Simulation summary

Crystal & Space group & System & Theory & Remark & Result & observed \\
\hline
AsCaCu2Si & I4mm & lattice parameters set to CaPd2SiAs values & HSE06 & - & D(E) averaged from about 0.2 eV below to about 0.2 eV above EF 0.176 states/eV per atom & - \\
AgAuLu2S6Sr2 & Amm2 & - & r²SCAN+D4 & - & orientationally averaged effective hole mass (harmonic average) 0.656 mₑ & - \\
Au & R-3m & - & PBEsol & - & D(E) averaged from about 0.2 eV below to about 0.2 eV above EF 0.291 states/eV per atom; mean Fermi velocity ⟨vF⟩ 12.69 10⁵ m/s; arithmetic mean of the Voigt and Reuss shear moduli 27.78 GPa; Young's modulus E in the Hill approximation 79.13 GPa; ν_VRH 0.424; longitudinal wave velocity of the polycrystalline aggregate 3.314 km/s & Au (Fm-3m): shear modulus = 28 GPa (hard), Young's modulus = 80 GPa; Au (phase not stated): Poisson's ratio = 0.42 (form not known), longitudinal speed of sound = 3.24 km/s (bulk (plate) velocity) \\
GaO5SrTa & C2/c & - & r2SCAN & - & orientationally averaged effective hole mass (harmonic average) 2.589 mₑ & - \\
F2O2PY & P-4m2 & - & PBEsol & - & lowest q = 0 optical phonon frequency ν_opt (minus sign if imaginary) -550.0 cm⁻¹; reflectivity R(λ = 589 nm) 36.12 %; index of refraction at 589 nm 3.807; optical constant k at λ = 589 nm 0.856; index of refraction at 193 nm 2.334; optical constant k at λ = 193 nm 0.956 & - \\
S3SeSn2 & C2/m & - & rVV10 & - & formation enthalpy -0.4 eV per atom & - \\
Ge2HfZr & R-3m & - & PBEsol & - & lowest q = 0 optical phonon frequency ν_opt (minus sign if imaginary) 139.9 cm⁻¹; phonon-limited basal-plane resistivity at 300 K 32.55 μΩ cm; c-axis ρe-ph at 300 K 31.23 μΩ cm; total EPC strength λ 0.214; mean free path le of conduction electrons at 300 K 11.60 nm & - \\
CoHg2Ni & P4/mmm & - & rev-vdW-DF2 & - & magnetic moment per atom 0.2 μ_B/atom & - \\
Al5CuTi & P4/mmm & - & LDA & - & cell volume per atom 15 Å3/atom & - \\
Mg5S3Te2 & Imm2 & - & MS0 & - & calculated bandgap energy 2.6 eV & - \\
S4Se2Ti2Zr & P3m1 & (0001)-plane biaxial strain: -0.5% & LDA & - & cell volume per atom 19 Å3/atom & - \\
AgH & P63/mmc & - & WC & without LO-TO splitting & highest-frequency Γ mode without LO–TO splitting 1030 cm⁻¹ & - \\
TiSb2O6F2 & P-3 & - & rVV10 & - & formation enthalpy -1.9 eV per atom & - \\
AlInS5SeZn3 & R3 & - & PBEsol & - & total (electronic + ionic) dielectric constant 9 & - \\
MgNiO2 & P4/mmm & - & r2SCAN & - & magnetic moment per atom 0.5 μ_B/atom & - \\
BaFeO3 & Pm-3m & (001)-plane biaxial strain: -2.25% & r2SCAN & - & cell volume per atom 12 Å3/atom & unstrained BaFeO3 (R3m): volume = 13.08 Å³/atom (293 K, diffraction) \\
InRbS4Y2 & P-6m2 & - & HSE06 & - & lowest q = 0 optical phonon frequency ν_opt (minus sign if imaginary) 36.42 cm⁻¹ & - \\
CaGa2Se2Te2 & Cccm & - & PBEsol & doubtful & total (electronic + ionic) dielectric constant 16 & - \\
Cd4Se5Sn & I-4 & - & r2SCAN & - & cell volume per atom 31 Å3/atom & - \\
Ti3C2Ta & P63/mmc & - & r²SCAN+SOC & - & formation enthalpy -0.7 eV per atom & - \\
Ba2GdTaO6 & Fm-3m & - & r2SCAN & - & cell volume per atom 15 Å3/atom & - \\
half-Heusler HfCoBi & F-43m & - & PET-OMAD-S (machine-learned potential) & without LO-TO splitting & highest-frequency Γ mode without LO–TO splitting 217 cm⁻¹ & - \\
HgRuZr2 & P4/mmm & lattice parameters set to Zr2RuZn values & optB86b-vdW & - & calculated bandgap energy 0.0 eV & - \\
Ga2MgN4Si & I-42m & - & r2SCAN & - & formation enthalpy -1.0 eV per atom & - \\